Computed values

* monoclinic Lu4In2Se7 (P2_1/m): hybrid DFT (HSE06) calculated least direct gap 1.20 eV
* rhombohedral ordered CaTe0.5S0.5 (R-3m): QSGW least direct gap by QSGW 4.44 eV
* triclinic K8Sr8PbSn7HCl38F (P1): hybrid DFT (HSE06) calculated band gap 3.97 eV
* tetragonal MoGeSb (P4/nmm): DFT (PBEsol) density 8.96 g/cm³, states at Fermi level 0.87 per eV per atom
* rhombohedral Li2BiTaO6 (R3): r2SCAN+rVV10 calculated band gap 2.14 eV
* triclinic AlVMoO7 (P-1): r2SCAN, with faces that a learned potential relaxed and DFT didn't formation energy of a 5 nm particle, from slabs that a learned potential relaxed and DFT didn't -2.483 eV per atom
* hexagonal NiMoN2 (P-6m2): DFT (r2SCAN) density 6.94 g/cm³, cohesive energy 5.12 eV/atom, states at Fermi level 0.686 per eV per atom
* Lu14Si14O47 (C2/m): DFT (r2SCAN) energy of formation -3.42 eV/atom
* tetragonal Ag2HgSnS4 (I-42m): DFT (r2SCAN) density 5.57 g/cm³, energy above competing phases -3 meV/atom, cohesive energy 2.95 eV/atom; vs measured: Ag2HgSnS4 (orthorhombic): density 5.774 g/cm³ (calculated from lattice parameters, X-ray)
* rhombohedral ordered LiGa0.25Al0.75O2 (R-3m): DFT (r2SCAN) shear modulus 121 GPa, Young's modulus 291 GPa
* tetragonal YbSn (P4/mmm): DFT (PBEsol) bulk modulus 53 GPa
* triclinic Ba24AgN8F23 (P1): r2SCANh volume 23.0 Å³/atom
* rhombohedral KLuO2 (R-3m): PBEsol ΔSCF, scaled to measurement estimated energy of Ce³⁺'s lowest 4f-5d absorption 2.38 eV
* tetragonal TiTa8N (P4/nmm): r2SCAN, with faces that a learned potential relaxed and DFT didn't formation energy of a 5 nm particle, from slabs that a learned potential relaxed and DFT didn't 0.001 eV per atom
* orthorhombic Cs2AuH2 (100) (Cmce): r2SCAN+rVV10 work function 2.27 eV
* triclinic NaMn11Ge11O32(CO4) (P1): hybrid DFT (HSE06) density 4.73 g/cm³, energy above competing phases 48 meV/atom